r2SCAN+rVV10 predicts that hexagonal V3Se4S2 (P-6m2) (remark: the magnetic order is undecided) has a maximum magnetic moment on an individual atom of 1.01 Bohr magnetons, a μ0M of 0.00 T, a spin polarization ratio at the Fermi energy (absolute value) of 0.00 % and an energy change from FM to the most stable non-FM ordering of -2 meV per magnetic atom. r2SCAN+U gives trigonal Fe2Ni3Mg3O9 (P31m) a maximum magnetic moment on an individual atom of 4.00 Bohr magnetons, a μ0M of 0.28 T and an energy change from FM to the most stable non-FM ordering of -58 meV per magnetic atom. DFT (r2SCAN) predicts that rhombohedral IrBi4O9 (R3) (remark: the magnetic order is undecided) has a maximum magnetic moment on an individual atom of 1.00 Bohr magnetons and a μ0M of 0.00 T. r2SCAN+U gives Zn2Ni2O5 (Pc) (remark: the magnetic order is undecided) a maximum magnetic moment on an individual atom of 1.67 Bohr magnetons, a μ0M of 0.25 T, a spin polarization ratio at the Fermi energy (absolute value) of 74 % and an energy change from FM to the most stable non-FM ordering of -10 meV per magnetic atom. DFT (r2SCAN) gives tetragonal Co2Ti3GeC3 (P4/mmm) a maximum magnetic moment on an individual atom of 0.93 Bohr magnetons, a μ0M of 0.00 T, a spin polarization ratio at the Fermi energy (absolute value) of 0.00 % and an energy change from FM to the most stable non-FM ordering of -20.4 meV per magnetic atom. r2SCAN+U predicts that tetragonal HfMnN2 (I4_1/amd) has a maximum magnetic moment on an individual atom of 4.09 Bohr magnetons, a μ0M of 0.00 T and an energy change from FM to the most stable non-FM ordering of -36 meV per magnetic atom. DFT (r2SCAN) predicts that triclinic VRuYO6 (P-1) has a maximum magnetic moment on an individual atom of 0.69 Bohr magnetons, a μ0M of 0.00 T and an energy change from FM to the most stable non-FM ordering of -9 meV per magnetic atom. DFT (r2SCAN) predicts that monoclinic RuAu2O6 (C2/m) has a maximum magnetic moment on an individual atom of 1.01 Bohr magnetons, a μ0M of 0.00 T and an energy change from FM to the most stable non-FM ordering of -43 meV per magnetic atom. r2SCAN+rVV10 predicts that trigonal CrMg5As4 (P-3m1) has a maximum magnetic moment on an individual atom of 3.47 Bohr magnetons, a spin polarization ratio at the Fermi energy (absolute value) of 26 % and an energy change from FM to the most stable non-FM ordering of -152 meV per magnetic atom. DFT (r2SCAN) gives cubic Pd6RhFe (Fm-3m) a maximum magnetic moment on an individual atom of 3.63 Bohr magnetons, a μ0M of 0.68 T, a spin polarization ratio at the Fermi energy (absolute value) of 69 % and an energy change from FM to the most stable non-FM ordering of 97 meV per magnetic atom. DFT-PBEsol gives hexagonal Cu3Co2Y (P6/mmm) a maximum magnetic moment on an individual atom of 1.05 Bohr magnetons, a μ0M of 0.27 T, a spin polarization ratio at the Fermi energy (absolute value) of 64 % and an energy change from FM to the most stable non-FM ordering of 11 meV per magnetic atom. DFT (r2SCAN) gives rhombohedral GaFe3Ta2 (R-3m) a maximum magnetic moment on an individual atom of 2.29 Bohr magnetons, a μ0M of 0.00 T, a spin polarization ratio at the Fermi energy (absolute value) of 0.00 % and an energy change from FM to the most stable non-FM ordering of -29 meV per magnetic atom. When MnN (theta-MnN, tetragonally distorted NaCl type, I4/mmm) is measured, the ordered moment is 3.3 μB (for Mn, 300 K, neutron powder diffraction). DFT (r2SCAN) gives rock salt MnN a maximum magnetic moment on an individual atom of 3.30 Bohr magnetons, a μ0M of 0.00 T, a spin polarization ratio at the Fermi energy (absolute value) of 0.00 % and an energy change from FM to the most stable non-FM ordering of -121 meV per magnetic atom. r2SCAN+U gives monoclinic TiCrCa2O6 (P2_1/c) (remark: the magnetic order is undecided) a maximum magnetic moment on an individual atom of 1.70 Bohr magnetons, a μ0M of 0.22 T and an energy change from FM to the most stable non-FM ordering of 0.0 meV per magnetic atom. r2SCAN+rVV10 predicts that trigonal TaGaCoS5 (P3m1) (remark: the magnetic order is undecided) has a maximum magnetic moment on an individual atom of 0.21 Bohr magnetons, a μ0M of 0.04 T, a spin polarization ratio at the Fermi energy (absolute value) of 41 % and an energy change from FM to the most stable non-FM ordering of 0.0 meV per magnetic atom. DFT (r2SCAN) gives monoclinic CuLi2SiO4 (C2/c) a maximum magnetic moment on an individual atom of 0.65 Bohr magnetons, a μ0M of 0.00 T and an energy change from FM to the most stable non-FM ordering of -24 meV per magnetic atom. DFT (r2SCAN) predicts that orthorhombic GaFeGe2 (Cmmm) has a maximum magnetic moment on an individual atom of 1.86 Bohr magnetons, a μ0M of 0.00 T, a spin polarization ratio at the Fermi energy (absolute value) of 0.00 % and an energy change from FM to the most stable non-FM ordering of -82 meV per magnetic atom. r2SCAN+rVV10 predicts that AgCu2PO4 (P-1) (remark: the magnetic order is undecided) has a maximum magnetic moment on an individual atom of 0.70 Bohr magnetons, a μ0M of 0.00 T, a spin polarization ratio at the Fermi energy (absolute value) of 0.00 % and an energy change from FM to the most stable non-FM ordering of -11 meV per magnetic atom. DFT (r2SCAN) predicts that monoclinic WScGe2 (P2_1/m) has a maximum magnetic moment on an individual atom of 0.40 Bohr magnetons, a μ0M of 0.00 T, a spin polarization ratio at the Fermi energy (absolute value) of 0.00 % and an energy change from FM to the most stable non-FM ordering of -6 meV per magnetic atom. DFT (r2SCAN) predicts that orthorhombic AlTiY2 (Pmma) has a maximum magnetic moment on an individual atom of 0.93 Bohr magnetons, a μ0M of 0.00 T, a spin polarization ratio at the Fermi energy (absolute value) of 0.00 % and an energy change from FM to the most stable non-FM ordering of -22 meV per magnetic atom. r2SCAN+rVV10 gives tetragonal MnCrAsF (P4/nmm) (remark: the magnetic order is undecided) a maximum magnetic moment on an individual atom of 4.37 Bohr magnetons, a μ0M of 0.00 T, a spin polarization ratio at the Fermi energy (absolute value) of 0.00 % and an energy change from FM to the most stable non-FM ordering of -107 meV per magnetic atom. As measured, SrRuO3 (Pnma) has an ordered moment of 1.4 μB (for Ru, neutron powder diffraction) and a saturation magnetisation of 0.2 T. DFT (r2SCAN) predicts that SrRuO3 (P63/mmc) has a maximum magnetic moment on an individual atom of 0.78 Bohr magnetons, a μ0M of 0.00 T, a spin polarization ratio at the Fermi energy (absolute value) of 0.00 % and an energy change from FM to the most stable non-FM ordering of -28 meV per magnetic atom. hybrid DFT (HSE06) gives tetragonal Fe17Rb13O32 (I-4) (remark: the magnetic order is undecided) a maximum magnetic moment on an individual atom of 3.90 Bohr magnetons, a μ0M of 0.06 T and an energy change from FM to the most stable non-FM ordering of -351 meV per magnetic atom. DFT (r2SCAN) gives monoclinic NiCuF8 (C2/c) a maximum magnetic moment on an individual atom of 0.52 Bohr magnetons, a μ0M of 0.00 T and an energy change from FM to the most stable non-FM ordering of -9 meV per magnetic atom.